Calculated properties

## Hg2Zn3S2Te3 in R3m, +1.5% uniaxial strain along [1-100]
DFT (r2SCAN) results
average volume per atom: 27.7 Å3/atom

## ZrTa3C2 in C2/m, No. 12
DFT-PBEsol results
average volume per atom: 14.2 Å3/atom

## CdAl4SbAs3Se in Pm, No. 6, under biaxial strain of +2.25% in the (100) plane
PET-OMat-S (machine-learned potential) results
average volume per atom: 26.7 Å3/atom

## Sn2Re2S3Te5 in P3m1
r²SCAN+rVV10 results
average volume per atom: 25.0 Å3/atom

## Sr2Sc2O5 in P4/mmm, No. 123, -1% [100] uniaxial strain
DFT (r2SCAN) results
average volume per atom: 14.5 Å3/atom

## Y2S2Te in I4/mmm, No. 139
MACE-MPA-0 (machine-learned potential) results
average volume per atom: 27.7 Å3/atom

## Ba2LaIrO6 in C2/m, No. 12
MACE-MPA-0 (machine-learned potential) results
average volume per atom: 16.2 Å3/atom

## Ge3SSe3Te2 in P3m1, No. 156
rev-vdW-DF2 results
average volume per atom: 23.7 Å3/atom

## Ni7Ir in P4/mmm, No. 123
DFT (r2SCAN) results
remark: doubtful
average volume per atom: 11.2 Å3/atom

## Sc2MnGa in P4/mmm, No. 123
MS-B86bl results
average volume per atom: 19.2 Å3/atom

## CaMg2Ag4 in I4/mmm, No. 139
PBEsol+D3 results
average volume per atom: 19.4 Å3/atom

## TaRhCo2 in P4/mmm, No. 123, under biaxial strain of -2% in the (100) plane
PET-OMat-S (machine-learned potential) results
average volume per atom: 12.7 Å3/atom

## Zr3N4 in Pnma
GAM results
average volume per atom: 12.7 Å3/atom
observed: Zr3N4 (I-43d): volume = 10.94 Å³/atom (diffraction)

## ordered In0.5Ga0.5P0.25As0.75 in Cmm2, No. 35, P1 ordering, 67% unlike pairs
PET-MAD-S 1.6 (machine-learned potential) results
average volume per atom: 24.9 Å3/atom

## SrTlO6I in P312, No. 149
hybrid DFT (HSE06) results
average volume per atom: 15.3 Å3/atom

## Cd2HgTe3 in I4/mmm, No. 139
DFT (LDA) results
average volume per atom: 26.4 Å3/atom

## PbH3BrClF in Pnma, No. 62
r²SCAN+rVV10 results
average volume per atom: 20.5 Å3/atom

## Au2Mg3 in R-3m, No. 166
DFT (r2SCAN) results
average volume per atom: 19.9 Å3/atom

## LiTbNiSn in F-43m, No. 216
DFT-PBEsol results
average volume per atom: 17.0 Å3/atom

## Zr2Co2Sn in P4/mbm, No. 127, -1.5% [001] uniaxial strain
BEEF-vdW results
average volume per atom: 17.1 Å3/atom

## Cu2GeTe3 (copper germanium telluride) in Imm2, No. 44
DFT (r2SCAN) results
average volume per atom: 26.8 Å3/atom

## Co2ZrSi2 in I4/mmm, No. 139
DFT (r2SCAN) results
average volume per atom: 13.3 Å3/atom

## β-zirconium in Im-3m, No. 229
rev-vdW-DF2 results
average volume per atom: 22.4 Å3/atom
observed: volume = 23.72 Å³/atom (diffraction)

## C6H8N2O2 in P21/c, at 1.5 GPa
HSE06+D3 results
average volume per atom: 7.9 Å3/atom
observed: C6H8N2O2 (P21/c) at ambient pressure: volume = 9.13 Å³/atom (100 K, diffraction)

## Ca4Pd3Zn in Pmm2, No. 25
SevenNet-0 (machine-learned potential) results
average volume per atom: 24.8 Å3/atom

## TeSe3O in P1, No. 1, under an applied pressure of 4 GPa
DFT-PBEsol results
average volume per atom: 20.9 Å3/atom

## NdZnAl in P-62m, No. 189
DFT-PBEsol results
average volume per atom: 20.7 Å3/atom

## Ba2Pd2Ag in C2/c
DFT (LDA) results
average volume per atom: 24.6 Å3/atom

## Ti2VTe4 in P-1, +1.6% biaxial strain in the (001) plane
DFT (r2SCAN) results
remark: doubtful
average volume per atom: 25.6 Å3/atom

## PtNb2S6 in C2/m, No. 12, under an applied pressure of 1.5 GPa
GFN1-xTB (tight binding) results
remark: doubtful: it relaxed to a cell whose proportions differ from the given one's by over 8%
average volume per atom: 15.6 Å3/atom

## C16H8Br8GaS4Se8 in C2/c, +0.5% uniaxial strain along [001]
r²SCAN+D3(BJ)-ATM results
average volume per atom: 19.0 Å3/atom
observed: unstrained C16H8Br8GaS4Se8 (C2/c): volume = 19.03 Å³/atom (293 K, diffraction)

## Zr3Ni4 in I4/mmm, No. 139
hybrid DFT (HSE06) results
average volume per atom: 15.5 Å3/atom